Calculated properties

[r²SCAN0] diamond cubic Si in Fd-3m: calculated least direct gap = 4.03 eV; vs expt.: smallest direct gap = 3.5 eV (298 K, at zone centre)
[B3LYP] Rb2In2(Te4O10)(TeO3)2 in P-1: formation energy = -1.3 eV/atom
[r2SCAN meta-GGA] β-SrCN2 in R-3m: formation energy = -1.0 eV/atom; vs expt.: SrCN2 (phase not stated): formation enthalpy = -72.5 kcal/mol (298 K)
[PBE+D3] orthorhombic NdFeO3 (remark: in its own antiferromagnetic order; 4f moments left out): net magnetic moment = 0.0 μB/atom
[PBEsol, at 300 K with vibrations, on the crystal relaxed again in that] Li2O in Fm-3m: volume = 8 Å³/atom; vs expt.: volume = 8.23 Å³/atom (diffraction)
[HSE06 hybrid DFT] PdCrO2 in R-3m: formation energy = -1.6 eV/atom
[BLYP] orthorhombic LaScO3: calculated least direct gap = 3.86 eV; vs expt.: band gap = 6.0 eV (onset of optical conductivity)
[vdW-DF2] hexagonal TaB2: lattice constant a = 3.101 Å, lattice constant c = 3.457 Å; vs expt.: a = 3.08, c = 3.27 Å (AlB2 type)
[r2SCAN meta-GGA] La2S3 in Pnma: volume = 25 Å³/atom; vs expt.: volume = 25.78 Å³/atom (diffraction)
[r²SCANh] CsHoZnTe3 in Cmcm: volume = 37 Å³/atom; vs expt.: volume = 35.31 Å³/atom (153 K, diffraction)
[PBE0] CsCl-type YMg: isotropic shear modulus = 28.0 GPa, isotropic Young's modulus = 69.6 GPa, isotropic Poisson's ratio = 0.243, elastic constant C11 = 62.3 GPa, elastic constant C12 = 36.5 GPa, elastic constant C13 = 36.5 GPa; vs expt.: shear modulus = 26.8 GPa (Voigt average from measured stiffnesses), C11 = 53.3 GPa, C12 = 36.4 GPa
[optB88-vdW] Ca3Fe2Si3O12 in Ia-3d: spin moment of Fe = 3.84 μB
[RPBE] C15 ZrFe2 in Fd-3m: volume = 15 Å³/atom; vs expt.: volume = 14.83 Å³/atom (diffraction)
[HSE06 with spin-orbit coupling] tetragonal scheelite BiVO4 in I41/a, on the r2SCAN structure: calculated least direct gap = 3.18 eV
[HSE06+D3] Cd12Ge17B8O58 in P-4: lattice constant a = 14.871 Å, lattice constant c = 4.680 Å; vs expt.: a = 14.928, c = 4.697 Å (293 K, diffraction)
[HSE06+D3] HoPt3 in Pm-3m: formation energy = -1.2 eV/atom
[HSEsol] NiTa2O6 in P42/mnm: static dielectric constant = 27; vs expt.: static permittivity = 25 (ceramic, at microwave frequencies)
[PBE+D3] rock-salt LiF: formation energy = -3.0 eV/atom; vs expt.: formation enthalpy = -144.7 kcal/mol (298 K)
[DFT-LDA] RhSi in P21/c: volume = 13 Å³/atom; vs expt.: volume = 13.04 Å³/atom (diffraction)
[r²SCAN+D4] orthorhombic CsPbBr3: isotropic shear modulus = 7.09 GPa, isotropic Young's modulus = 19.0 GPa, isotropic Poisson's ratio = 0.337, elastic constant C11 = 30.4 GPa, elastic constant C12 = 12.8 GPa, elastic constant C13 = 18.3 GPa; vs expt.: Young's modulus = 15.8 GPa
[PBE+U] spinel MnFe2O4: static dielectric constant = 20; vs expt.: static permittivity = 9.3 (polycrystal, 298 K)
[HSE06 with spin-orbit coupling] Pb4Ga4GeS12 in P-421c, on the r2SCAN structure: calculated band gap = 2.8 eV; vs expt.: band gap = 2.35 eV (optical spectrum)
[PBE+D3] tetragonal BiOI in P4/nmm: highest phonon at Γ with LO-TO splitting = 475 cm⁻¹
[rev-vdW-DF2] CsGdCdSe3 in Cmcm: formation energy = -1.4 eV/atom